Computed values

[LDA] CsRbIn2O4 [I-4]: hole effective mass (harmonic mean over directions) = 2.233 m_0, highest Γ-point phonon frequency of the simulation cell = 664.1 cm^-1
[r²SCAN] orthorhombic CdCu2Se2SiTe2 [#42]: conduction-band effective mass = 0.10 m_0
[r²SCAN] rhombohedral AgCuF6 [#148]: magnetic moment = 0.0 μB/atom
[HSE06] monoclinic Gd2O7Si2 [#12], -0.75% biaxial strain in the (100) plane: V/N = 13 Å3/atom; vs measured: unstrained Gd2O7Si2 (P-1): volume 12.29 Å³/atom (diffraction)
[PET-OMat-S (machine-learned potential)] tetragonal AlGa2Sb3 [#119], +2.4% uniaxial strain along [100]: Tr(κL)/3 at room temperature = 24.30 W m⁻¹ K⁻¹, lattice thermal conductivity κ⊥ (normal to c) at room temperature = 25.92 W m⁻¹ K⁻¹, average κL at room temperature (isotopically pure) = 24.65 W m⁻¹ K⁻¹
[HSE06] MnP-type PW, +4.5% biaxial strain in the (001) plane: min. optical phonon freq. at Γ (imag. as negative) = 122.7 cm^-1
[MACE-MPA-0 (machine-learned potential)] trigonal Hg3S3SeZn [#156], on the lattice of Cd3ZnS3Se: min. optical phonon freq. at Γ (imag. as negative) = 17.89 cm^-1
[PBEsol] trigonal F6Na2Te [#162]: conduction-band effective mass = 1.20 m_0
[r²SCAN] orthorhombic Be4SeTe3 [#38], +2% biaxial strain in the (010) plane: ΔE vs. the undeformed cell = 5.688 meV/atom, direction-averaged in-plane stress σip (positive for tension) = 2.006 GPa
[r²SCAN] rhombohedral CdMg4Se5 [#160]: conduction-band effective mass = 0.20 m_0
[rev-vdW-DF2] triclinic PdPtS8Sn2 [#2], +3.6% biaxial strain in the (100) plane, other dimensions held: ΔE vs. the undeformed cell = 28.86 meV/atom, direction-averaged in-plane stress σip (positive for tension) = 5.672 GPa
[v2-sregTM] rutile O2V: computed Eg = 0.0 eV; vs measured: O2V (monoclinic M1, P21/c): band gap 0.6 eV
[PET-MAD-S 1.6 (machine-learned potential)] tetragonal GaPt2SbZr2 [#122], at 2 GPa: min. optical phonon freq. at Γ (imag. as negative) = 93.90 cm^-1
[r²SCAN+SOC] monoclinic HfN2NbTi2 [#6]: DOS near EF (about ±0.2 eV) = 0.434 states/eV per atom
[PBEsol+SOC] hexagonal Gd2O3: maximum local spin moment = 6.736 μB, maximum absolute m_orb over all atomic sites = 0.016 μB
[r²SCAN] V5Ru [Cmmm], -0.75% biaxial strain in the (100) plane: lattice parameter along the a axis = 4.269 Å, cell length b = 8.878 Å, lattice parameter c = 4.136 Å, D_calc = 7.538 g/cm^3, ⟨dNN⟩ = 2.538 Å, shortest V–neighbor distance in the first coordination shell = 2.526 Å
[PET-OMat-S (machine-learned potential)] monoclinic AlGa3N2PSb [#8]: V/N = 17 Å3/atom
[PET-OMat-S (machine-learned potential)] tetragonal MgNb2Si2 [#127] (remark: without LO-TO splitting): highest phonon wavenumber at q = 0 (without LO–TO splitting) = 442 cm^-1
[r²SCAN] BaY [P63/mmc] (remark: doubtful): phonon-limited basal-plane resistivity at room temperature = 134.4 uOhm cm, ρph(300 K) along c = 185.6 uOhm cm, EPC constant λ = 1.102, electronic mean free path at room temperature = 1.273 nm
[r²SCAN] cubic CCdY3 [#221], on the lattice of MgY3C (remark: doubtful: the average over energy may be far from the value at the Fermi level itself, and can even change the other way): DOS near EF (about ±0.2 eV) = 1.320 states/eV per atom
[SevenNet-0+D3(BJ) (machine-learned potential)] ZrTeHBr [R3m]: min. optical phonon freq. at Γ (imag. as negative) = 65.65 cm^-1
[PET-MAD-S 1.6 (machine-learned potential)] tetragonal AlRbTe2 [#140]: bulk modulus B = 20 GPa
[PET-OMat-S (machine-learned potential)] BaSrCdAs2 [Cmc21], -1% biaxial strain in the (001) plane (remark: without LO-TO splitting): highest phonon wavenumber at q = 0 (without LO–TO splitting) = 169 cm^-1
[TM] cubic MgNY3 [#221]: E_form = -0.8 eV atom⁻¹
[PBEsol] orthorhombic BiPtTe [#31], +0.8% uniaxial strain along [001]: V/N = 26 Å3/atom
[vdW-DF3-opt1] hexagonal Al5Mn [#189], +1.5% biaxial strain in the (0001) plane, other dimensions held: ΔE vs. the undeformed cell = 5.791 meV/atom, direction-averaged in-plane stress σip (positive for tension) = 4.134 GPa
[vdW-DF-C09] tetragonal H6Mg2Pb [#123]: V/N = 13 Å3/atom
[r²SCAN] orthorhombic BaN8OSi6 [#44]: V/N = 12 Å3/atom
[PBEsol] cubic Mn2RuSi [#216] (remark: doubtful): magnetic moment = 0.5 μB/atom
[r²SCAN] delafossite LaCuO2 [R-3m]: V/N = 18 Å3/atom; vs measured: volume 18.10 Å³/atom (diffraction)
[PBEsol+D3(BJ)] trigonal Ag2CaS2 [#164]: conduction-band effective mass = 0.17 m_0
[PBEsol] FeIn2 [Fmmm], on the lattice of FeSn2: ⟨dNN⟩ = 2.682 Å, average distance from the In site to its 15 nearest neighbors = 3.151 Å